Calculated properties

- B2 YRh: PBE a 3.434 Å [observed: a = 3.41 Å (CsCl type, 298 K)]
- HgCr2S4 (Fd-3m): rVV10 a 10.384 Å [observed: a = 10.237 Å (spinel)]
- EuPd2Si2 (I4/mmm): PBEsol a 4.164 Å, lattice parameter c 9.947 Å [observed: a = 4.242, c = 9.88 Å (295 K, synchrotron powder X-ray diffraction)]
- tetraindium triselenide (Pnnm, #58): revPBE+D3 a 12.284 Å, unit cell dimension b 15.021 Å, lattice parameter c 4.117 Å [observed: a = 15.287, b = 12.306, c = 4.08 Å (powder X-ray diffraction, on the paper's own axes)]
- lanthanum copper oxysulfide (P4/nmm, #129): PBEsol a 3.935 Å, lattice parameter c 8.386 Å [observed: a = 3.996, c = 8.517 Å (diffraction)]
- Cr23C6 (Fm-3m, #225): rVV10 a 10.599 Å [observed: a = 10.638 Å (cubic)]
- Zr5Pb3 (P63/mcm, #193): vdW-DF-cx a 8.559 Å, lattice parameter c 5.802 Å [observed: a = 8.529, c = 5.864 Å (D8_8)]
- ammonium chloride phase III: BLYP a 3.961 Å